Computed values

B3LYP gives a neutral vacancy on the Ti sublattice (V_Ti) (site 1 of 3) in SrTi2O5 in C2 (48-atom cell) a computed largest energy gap near the Fermi level of 2.949 eV, a computed HOMO-LUMO gap of 2.949 eV, a total spin magnetic moment of the cell of 2 Bohr magnetons and a highest spin moment of any atom of 0.640 Bohr magnetons.
MN12-SX predicts that AgBiOSe in P4/nmm has a computed largest energy gap near the Fermi level of 1.228 eV and a computed HOMO-LUMO gap of 1.228 eV. Experiment gives it a band gap of 0.95 eV (powder, diffuse reflectance).
DD-RSH-CAM predicts that Se substituting for Mg (6-fold site) in Mg2SiO4 in Cmc21 (1 in 20) has a computed largest energy gap near the Fermi level of 6.072 eV and a computed HOMO-LUMO gap of 6.072 eV. Experimentally, undoped Mg2SiO4 (forsterite, Pnma) has a band gap of 8.7 eV (300 K, normal-incidence specular reflectance).
HSE06 predicts that substitutional Zn on the Ge site (Zn_Ge) in ilmenite-type magnesium metagermanate in R-3 (1 in 8) has a computed largest energy gap near the Fermi level of 4.268 eV, a computed HOMO-LUMO gap of 1.386 eV, a total spin magnetic moment of the cell of 2 Bohr magnetons and a highest spin moment of any atom of 0.256 Bohr magnetons. As measured, undoped MgGeO3 (Pbca) has an optical gap of 5.68 eV (polycrystal, 295 K, diffuse reflectance).
DD-RSH-CAM gives ordered Cd0.8Zn0.2S in I-4 a computed largest energy gap near the Fermi level of 2.640 eV and a computed HOMO-LUMO gap of 2.640 eV.
HSE06 gives substitutional Sb on the S site (Sb_S) in ordered RbCuS0.5Te0.5 in Amm2 (1 in 6) a computed largest energy gap near the Fermi level of 1.242 eV, a computed HOMO-LUMO gap of 1.033 eV, a total spin magnetic moment of the cell of 1 Bohr magnetons and a highest spin moment of any atom of 0.258 Bohr magnetons.
HSE06 gives a neutral O vacancy (site 4 of 8) in LaAlTa2O8 in Cm (48-atom cell) a computed largest energy gap near the Fermi level of 3.148 eV, a computed HOMO-LUMO gap of 1.271 eV, a total spin magnetic moment of the cell of 2 Bohr magnetons and a highest spin moment of any atom of 0.517 Bohr magnetons.
HSE06+D3(BJ) predicts that substitutional P on the S site (P_S) (next to 3 Sn) in HfSnS2Se2 in C2/m (1 in 8) (remark: doubtful) has a computed largest energy gap near the Fermi level of 0.653 eV, a total spin magnetic moment of the cell of 1 Bohr magnetons and a highest spin moment of any atom of 0.232 Bohr magnetons.